Calculated properties

PBE+U run on CuVOSe in Pmm2 finished: density of states within about 0.2 eV of the Fermi level = 0.040 states/eV per atom, spin polarisation near the Fermi level = 92.97 %, largest spin moment on one atom = 1.918 μB
DFT (PBEsol) run on K2S3 in Cmc21, +3% biaxial strain in the (001) plane, other dimensions held finished: energy relative to the unstrained cell = 6.487 meV/atom, mean in-plane stress, positive in tension = 1.217 GPa
MACE-MPA-0 (machine-learned potential) run on ordered NiGe0.5Si0.5 in Pmm2 (remark: doubtful) finished: shear modulus (Hill average) = 55.70 GPa, Young's modulus (Hill average) = 149.5 GPa, Poisson's ratio (Hill average) = 0.342, longitudinal speed of sound in a polycrystal = 5.620 km/s, transverse speed of sound in a polycrystal = 2.755 km/s, elastic Debye temperature = 398.7 K
optB88-vdW run on LiCoNbO4 in P4_322 finished: largest spin moment on one atom = 2.528 μB
DFT (PBEsol) run on NbMo7 in C2/m finished: theoretical band gap = 0.00 eV
DFT (PBEsol) run on ZnGePAs in P3m1 finished: lowest optical phonon at the zone centre (negative if imaginary) = 58.08 cm⁻¹
HSE06 hybrid DFT run on B1 zinc(II) oxide, +1% biaxial strain in the (001) plane, other dimensions held finished: theoretical smallest direct gap = 3.717 eV [measured: unstrained ZnO (wurtzite, P63mc): band gap = 3.2 eV]
DFT (PBE) run on KSn2Cl5 in I4/mcm, at 2 GPa finished: lowest optical phonon at the zone centre (negative if imaginary) = 43.81 cm⁻¹, mean electronic relative permittivity = 4.468, long-wavelength refractive index (mean over directions) = 2.114, birefringence (extraordinary less ordinary index) = -0.316
DFT (PBEsol) run on SrAlSn in P-6m2, on the lattice of SrAlGe (remark: without LO-TO splitting) finished: highest zone-center phonon frequency = 418 cm⁻¹
DFT-LDA run on V2WMoS8 in P-6m2, -1.5% biaxial strain in the (0001) plane (remark: doubtful) finished: energy relative to the unstrained cell = 6.706 meV/atom, mean in-plane stress, positive in tension = -4.568 GPa
r2SCAN meta-GGA run on K2MgH4 in I4/mmm, +3.6% biaxial strain in the (001) plane (remark: without LO-TO splitting) finished: highest zone-center phonon frequency = 1077 cm⁻¹
PW91 run on AgGaSeTe in Cc, +1.2% biaxial strain in the (001) plane finished: theoretical band gap = 0.25 eV
DFT (PBEsol) run on Ag2TaSbO6 in R-3, +5.4% shear strain between [1-100] and [0001] (remark: doubtful) finished: mean electron effective mass = 0.29 electron masses
DFT (PBEsol) run on Sc2ZrAs2S2 in Pmmm, -3% biaxial strain in the (010) plane finished: longest distance from As to its first shell of neighbours = 2.656 Å, strain normal to the (010) plane = 0.767 %
DFT (PBE) run on delta-tungsten carbide finished: volume = 10.5 Å³ per atom [measured: volume = 10.38 Å³/atom (300 K, diffraction)]
DFT (PBE) run on layered LCO in R-3m, +1.5% uniaxial strain along [0001], other dimensions held finished: mean distance to the nearest neighbour = 1.984 Å, shortest distance from Li to its first shell of neighbours = 2.125 Å, longest distance from Li to its first shell of neighbours = 2.125 Å